DFT results

When Sn3TeS2Se3 (P3m1) is calculated with HSE06, the calculated bandgap energy is 0.00 eV. When AgZnSO4F (C2/c) is calculated with HSE06, the calculated bandgap energy is 4.53 eV. When monoclinic ZnAl2SiN4 (Pm, #6) is calculated with r2SCANh, the calculated bandgap energy is 3.82 eV. We ran WC on AgZn2InSe4 (I-42m) (-4.5% biaxial strain in the (001) plane, other dimensions held) and found that its calculated bandgap energy is 0.49 eV. When rhombohedral NaSrCaInBr6 (R3, #146) (in the unit cell of NaCaCdInBr6) is calculated with r2SCAN, the calculated bandgap energy is 3.37 eV. We ran LDA on Ge2Si2C (R3m) (+1.2% biaxial strain in the (0001) plane) and found that its calculated bandgap energy is 0.00 eV. When rhombohedral Ta2CoNi3 (R-3m, #166) is calculated with HSE06, the calculated bandgap energy is 0.00 eV. When hexagonal PbZnSSe (P63mc, #186) (at 3 GPa) is calculated with HSE06, the calculated bandgap energy is 1.03 eV. We ran HSE06 on tetragonal K3NbO4 (I4/mmm, #139) and found that its calculated bandgap energy is 1.90 eV. We ran rMS-RPBEl on orthorhombic CaZn2GaAl (Imm2, #44) (in the unit cell of LaZn2GaAl) and found that its calculated bandgap energy is 0.00 eV. Measurements on CaTaNO2 (alloy, Pnma) find a band gap of 2.6 eV. We ran HSE06 on tetragonal CaTaNO2 (I4/mcm, #140) and found that its calculated bandgap energy is 2.34 eV. When Ag6Au2TeSe3 (R3) is calculated with HSE06, the calculated bandgap energy is 0.75 eV. When orthorhombic Mg3Se2Te (Imm2, #44) is calculated with HSE06, the calculated bandgap energy is 2.92 eV. When rhombohedral VN2S6 (R3, #146) (+1.5% (0001) biaxial strain) is calculated with HISS, the calculated bandgap energy is 0.00 eV. When hexagonal YSH (P-6m2, #187) (+1.6% (11-20) biaxial strain, out-of-plane dimension fixed) is calculated with AM05, the calculated bandgap energy is 1.54 eV. We ran HSE06 on tetragonal NaHS (I4/m, #87) (+2.4% (001) biaxial strain, out-of-plane dimension fixed) and found that its calculated bandgap energy is 3.82 eV.